With HSE06, we obtain for RbBiCu2Cl6 in No. 148 a calculated band gap Eg of 3.50 eV. With r²SCAN, we obtain for La2Mg3Pd2Al in Cm a calculated band gap Eg of 0.00 eV. Calculations on Cs2MgHF3 in Immm with HSE06 yield a calculated band gap Eg of 5.73 eV. Calculations on Sc2P3N7 in P-421m with GW (G0W0@r2SCAN) yield a calculated band gap Eg of 4.75 eV. Calculations on KC3O3 in No. 70 with HSE06 yield a calculated band gap Eg of 1.79 eV. Calculations on LaAg3Cl6 in No. 148 with HSE06 yield a calculated band gap Eg of 4.54 eV. With r2SCAN+rVV10, we obtain for InGaTe3 in No. 14 a calculated band gap Eg of 0.82 eV. When Y3Pd (Pnma) is measured, the band gap is 0 eV (metallic, no gap). Calculations on Y3Pd in No. 63 with r²SCAN yield a calculated band gap Eg of 0.00 eV. With HSE06, we obtain for Ba3CdTc2O9 in No. 164 a calculated band gap Eg of 1.46 eV. Calculations on K2Cu2HfTe4 in No. 21 with r2SCAN+rVV10 yield a calculated band gap Eg of 1.44 eV. With r2SCAN+rVV10, we obtain for Bi3OTe3 in P63/m a calculated band gap Eg of 0.00 eV. Calculations on PdAsS in No. 29 with HSE06 yield a calculated band gap Eg of 0.00 eV.